DFT results

Crystal & Symmetry & System & Functional & Atomic volume [Å³/atom] & observed \\
\hline
orthorhombic SrSc$_{2}$O$_{4}$ (strontium scandate) & Ama2, No. 40 & - & rigid-ion Morse (force field) & 18 & - \\
trigonal Mo$_{2}$W$_{2}$S$_{7}$Te & P3m1, No. 156 & -0.8% uniaxial strain parallel to [11-20] & HSE06+D3 & 18 & - \\
CePd2Al3In5 & Cm & -3% biaxial strain in the (100) plane & PBEsol & 20 & - \\
alpha-nickel molybdate & - & (001)-plane biaxial strain: +0.8% & PBEsol & 12 & - \\
La4SnPbO10 & P2/m & +4.5% uniaxial strain along [010] & r2SCAN & 14 & - \\
hexagonal Ta$_{4}$AuC$_{2}$As & P-6m2, No. 187 & (0001)-plane biaxial strain: -0.8% & PBEsol & 14 & - \\
monoclinic Ir$_{2}$NiCu$_{2}$Al$_{5}$ & Cm, No. 8 & (010)-plane biaxial strain: -3% & r2SCAN & 14 & - \\
Ru2TaVO8 & Imm2 & +1.2% biaxial strain in the (010) plane & PET-MAD-S 1.6 (machine-learned potential) & 11 & - \\
Mo3GeSi5 & I4mm & +1% biaxial strain in the (110) plane & r2SCAN & 14 & - \\
L12 Fe$_{3}$Pt & Pm-3m, No. 221 & (111)-plane biaxial strain: +0.5% & PBEsol & 13 & unstrained Fe3Pt (Pm-3m): volume = 12.97 Å³/atom (diffraction) \\
orthorhombic Ti$_{3}$Sn & Cmcm, No. 63 & - & vdW-DF-cx & 18 & - \\
orthorhombic TaMoAuAl$_{5}$ & Pmm2, No. 25 & - & r2SCAN & 16 & - \\